First-principles data

zirconium(IV) oxide (ZrO2) in No. 29, +1.5% biaxial strain in the (010) plane
functional: r2SCAN meta-GGA
average volume per atom: 11.6 Å³ per atom
measured: unstrained ZrO2 (Pca21): volume 11.28 Å³/atom (diffraction)

C3H5N3O4 in No. 9, at 1.5 GPa
functional: PET-MAD-S 1.6+D3(BJ) (machine-learned potential)
average volume per atom: 8.5 Å³ per atom
measured: C3H5N3O4 (Cc) at ambient pressure: volume 9.47 Å³/atom (173 K, diffraction)

Zn3Pd12Cr in No. 123
functional: DFT (PBEsol)
average volume per atom: 14.2 Å³ per atom

Ni2Se in No. 63, -1% uniaxial strain along [001]
functional: rVV10
average volume per atom: 16.0 Å³ per atom

SnTi2Ca2O8 in No. 12, +3% uniaxial strain along [001]
functional: MACE-MPA-0+D3(BJ) (machine-learned potential)
average volume per atom: 13.1 Å³ per atom

NiWO4 in P2/c, -1% biaxial strain in the (010) plane
functional: SevenNet-0 (machine-learned potential)
average volume per atom: 11.1 Å³ per atom
measured: unstrained NiWO4 (P2/c): volume 10.65 Å³/atom (diffraction)

Cu2PbS2Te in Imm2, at 1.5 GPa
functional: r2SCAN meta-GGA
remark: doubtful: it relaxed to a cell whose proportions differ from the given one's by over 8%
average volume per atom: 23.1 Å³ per atom

LaMg5Sr4 in No. 123
functional: r²SCAN+rVV10
average volume per atom: 35.3 Å³ per atom

Cd3Ti9CN2 in No. 164
functional: MACE-MPA-0 (machine-learned potential)
average volume per atom: 14.8 Å³ per atom

TlCs2Cl5 in No. 107
functional: TM
average volume per atom: 35.2 Å³ per atom
measured: TlCs2Cl5 (Pnma): volume 32.49 Å³/atom (diffraction)

TaNb7N4 in P3m1
functional: HSE12s
average volume per atom: 13.4 Å³ per atom

ilmenite cadmium metatitanate in No. 148
functional: r2SCAN meta-GGA
average volume per atom: 11.9 Å³ per atom
measured: volume 11.85 Å³/atom (diffraction)

RuTaSc in No. 47
functional: PET-OMat-S (machine-learned potential)
average volume per atom: 17.4 Å³ per atom

SnTi2Cd2O8 in No. 12
functional: LC-ωPBE
average volume per atom: 12.4 Å³ per atom

Ag3Cu3Ti2 in No. 25
functional: r2SCAN meta-GGA
average volume per atom: 14.9 Å³ per atom

RbCaClBr2 in Cmcm
functional: PET-MAD-S 1.6 (machine-learned potential)
average volume per atom: 32.5 Å³ per atom